Mn3Fe3Co2Ni4 (space group P2/m), on the lattice of Mn3Fe3Pt2Ni4 | DFT-PBEsol | magnetic moment 2.02 Bohr magnetons per atom
PrAgAl3 (space group #107) | hybrid DFT (HSE06) | magnetic moment 0.42 Bohr magnetons per atom
Tb2O3 (space group P-3m1) | PBEsol+SOC | magnetic moment 2.37 Bohr magnetons per atom
Cr2Pt3Cu (space group #123) | DFT-PBEsol | magnetic moment 0.14 Bohr magnetons per atom
Ti2CoAl5 (space group #123), at 3 GPa | TASK (remark: doubtful: the run may have ended in a false, metastable or unconverged electronic or spin state) | magnetic moment 0.19 Bohr magnetons per atom
Fe3Ni2 (space group #123) | rev-vdW-DF2 | magnetic moment 1.67 Bohr magnetons per atom [lab value: Fe0.6Ni0.4 (alloy, Fm-3m): saturation moment per atom 1.8 μB (experimental value quoted from Swartzendruber et al.)]
C16H24Br4CuN2 (space group #5) | DFT (LDA) | magnetic moment 0.02 Bohr magnetons per atom
Co6Al (space group R-3), at 6 GPa | MS0 | magnetic moment 1.50 Bohr magnetons per atom